Calculated properties

Calculations on GaInCdTe$_{4}$ (I-4) with DFT (LDA) yield an elastic Debye temperature of 184.3 K. With DFT-PBEsol, we obtain for TiTa$_{3}$C$_{4}$ (Pm-3m) a volume of 10.7 Å³/atom. With PET-OMAD-S (machine-learned potential), we obtain for AlCuRu (F-43m) a bulk modulus of 161 GPa. Calculations on wurtzite zinc oxide (uniaxially strained by +0.75% along [0001]) with PBE0@PBE yield a calculated smallest direct gap of 3.304 eV. Experimentally, unstrained ZnO (P63mc) has a band gap of 3.28 eV (powder, 300 K, photoluminescence). With DFT-PBEsol, we obtain for Zr3Si (Pm-3m) a calculated band gap of 0.00 eV. When Zr3Si (Ti3P type, P42/n) is measured, the band gap is 0 eV (a metal, no gap). Calculations on TiPdGe (F-43m) (at 20 GPa) with PET-OMat-S+D3(BJ) (machine-learned potential) yield a mean lattice thermal conductivity at 300 K of 39.58 W/(m K) and a mean lattice thermal conductivity at 300 K with a single isotope of each element of 42.33 W/(m K). With DFT-PBEsol, we obtain for rhombohedral GeSe (R3m) a volume of 21.9 Å³/atom. When GeSe (Pnma) is measured, the volume is 22.91 Å³/atom (diffraction). With DFT-PBEsol, we obtain for ScInN2 (P4/nmm) an elastic constant C13 of 130.4 GPa, an elastic constant C33 of 317.7 GPa, an elastic constant C44 of 134.8 GPa, a Poisson's ratio (Hill average) of 0.240, a longitudinal speed of sound in a polycrystal of 7.384 km/s and a transverse speed of sound in a polycrystal of 4.317 km/s.